| Compound | Space group | System | experiment | Method | Remark | Result |
|---|---|---|---|---|---|---|
| Pb4GeTeS4 | R-3m | - | - | r2SCAN+rVV10 | - | net moment 0.00 μB per atom |
| CsCl-type CaHg | Pm-3m | (111) surface | - | r2SCAN+rVV10 | - | surface energy 0.89 J/m² |
| DyBiTe3 | R3m | V_Te[0] center, Te-rich | - | r2SCAN+rVV10 | - | defect formation energy 2.13 eV |
| Sr2CaO3 | P-3m1 | - | - | r2SCAN+rVV10 | - | net moment 0.00 μB per atom |
| Er2AsCl2 | P-3m1 | - | - | r2SCAN+D4 | - | volume 25.0 Å³ per atom |
| parascandolaite (KMgF3) | - | - | volume 12.67 Å³/atom (diffraction) | r2SCAN+rVV10 | - | volume 12.4 Å³ per atom |
| Na4Ni5O10 | P-1 | - | - | r2SCAN+U+rVV10 | - | density 4.75 g/cm³; energy above competing phases 0 meV/atom |
| NbRh3Al2(0001) slab | P-3m1 | - | - | the study of adsorption in HSE06 (starting from r2SCAN's structures) | at this coverage | adsorption energy of H by HSE06 -0.04 eV; adsorption energy of H less that of S by HSE06 0.91 eV |
| Hf7Ru(P2O7)8 | P1 | - | - | PBE0 | - | theoretical band gap 3.03 eV |
| LaScTa2(PO4)4(SO4)2 | P1 | - | - | HSE06 | - | energy of formation -2.50 eV per atom |
| Mn2SiO4 | Pnma | V_O[0] center | - | r2SCAN+U | - | change of the net moment by a vacancy 0.00 μB |
| Ag2CdSiTe3S | Cm | - | - | r2SCAN | - | net moment 0.00 μB per atom |